First-principles data

PET-MAD-S 1.6 (machine-learned potential) gives Al3P2As (space group Imm2) an atomic volume of 21 Å³/atom.
DFT-PBEsol gives CuCs₃O (space group P6₃/mmc, no. 194) an atomic volume of 37 Å³/atom.
PET-MAD-S 1.6 (machine-learned potential) predicts that Sn₂CuAu (space group P3̄m1, no. 164) has an atomic volume of 21 Å³/atom.
DFT-PBE gives ordered InP₀.₅Sb₀.₅ (space group R3m, no. 160) an atomic volume of 31 Å³/atom.
DFT-PBE gives ordered Cd₀.₅Zn₀.₅Te (space group P4̄m2, no. 115) an atomic volume of 33 Å³/atom.
rVV10 predicts that PtZrSb₂Br₂ (space group Pm, no. 6) has an atomic volume of 27 Å³/atom.
DFT-PBEsol predicts that AlCoLiNaO₄ (space group Cm, no. 8) has an atomic volume of 9 Å³/atom.
DFT (LDA) predicts that SnTiSr₂O₆ (space group Fm3̄m, no. 225) has an atomic volume of 12 Å³/atom.
In experiments on Cd (P63/mmc), the volume is 21.59 Å³/atom (diffraction). RPBE gives hcp Cd (space group P6₃/mmc, no. 194) an atomic volume of 24 Å³/atom.
DFT-PBE predicts that Pb₂SnMg₃S₃Se₃ (space group Cm, no. 8) has an atomic volume of 24 Å³/atom.
DFT-PBEsol predicts that Sn₄Tl₂AgCuP₈ (space group C2, no. 5) has an atomic volume of 24 Å³/atom.
PET-OMat-S (machine-learned potential) gives Al₂GaYN₄ (space group C2/m, no. 12) an atomic volume of 10 Å³/atom.
DFT-PBEsol gives Ga₂ZnS₄ (space group I4̄2m, no. 121) an atomic volume of 20 Å³/atom.
DFT-PBEsol predicts that NiV₃ScN₅ (space group Amm2, no. 38) has an atomic volume of 15 Å³/atom.
When SnFe3 (P63/mmc) is measured, the volume is 13.98 Å³/atom (diffraction). DFT-PBEsol gives SnFe₃ (space group Fm3̄m, no. 225) an atomic volume of 13 Å³/atom.
DFT-r2SCAN predicts that Sc6VTe2 (space group P-62m) has an atomic volume of 23 Å³/atom.
DFT-PBEsol predicts that BiAuNi₂ (space group Fm3̄m, no. 225) has an atomic volume of 15 Å³/atom.
DFT-PBEsol gives ordered Hf₀.₅Zr₀.₅Si (space group Pmc2₁, no. 26) an atomic volume of 17 Å³/atom.
When PbI2 (P63mc) is measured, the volume is 41.84 Å³/atom (diffraction). r2SCAN+D3(BJ) predicts that 4H-PbI₂ (space group P6₃mc, no. 186) has an atomic volume of 43 Å³/atom.
Experiment gives BN (F-43m) a volume of 5.91 Å³/atom (diffraction). rVV10 gives BN (space group P-6m2) an atomic volume of 9 Å³/atom.
MACE-MPA-0 (machine-learned potential) gives ordered ScAl₂.₅In₀.₅O₆ (space group R3, no. 146) an atomic volume of 10 Å³/atom.
DFT-PBEsol gives SnGe₂O₆ (space group C2, no. 5) an atomic volume of 15 Å³/atom.
SevenNet-l3i5 (machine-learned potential) predicts that W2MoC3 (space group Cm) has an atomic volume of 11 Å³/atom.
Experimentally, BNbO4 (I41/amd) has a volume of 8.81 Å³/atom (diffraction). WC gives schiavinatoite (BNbO₄) an atomic volume of 9 Å³/atom.
DFT-PBE predicts that HfSnSi2O8 (space group I-4m2) has an atomic volume of 11 Å³/atom.
PBE+D3(BJ) gives HfSe2 (space group C2/m) an atomic volume of 24 Å³/atom.
Measurements on ZnS (P63mc) find a volume of 19.81 Å³/atom (diffraction). Stillinger-Weber (force field) predicts that wurtzite ZnS has an atomic volume of 20 Å³/atom.
DFT-PBEsol predicts that In3P2As (space group Cm) has an atomic volume of 26 Å³/atom.
CHGNet 0.3.0+D3(BJ) (machine-learned potential) gives WSSe (space group R3m, no. 160) an atomic volume of 19 Å³/atom.
MACE-MPA-0+D3(BJ) (machine-learned potential) predicts that cubic spinel Ga₂ZnO₄ has an atomic volume of 11 Å³/atom.
DFT-PBEsol gives ordered Ta₀.₅Nb₀.₅N (space group C2, no. 5) an atomic volume of 11 Å³/atom.
DFT-PBEsol predicts that WMoSi4 (space group Cmme) has an atomic volume of 13 Å³/atom.